Computed values

compound, symmetry, experiment, method, calculated band gap [eV]
niobium(II) oxide, "Pm3̄m, No. 221", "band gap 0 eV (a metal, no gap)", N12-SX, 0.00
C2H4FNS, P-1, -, HSE06+D3(BJ), 3.86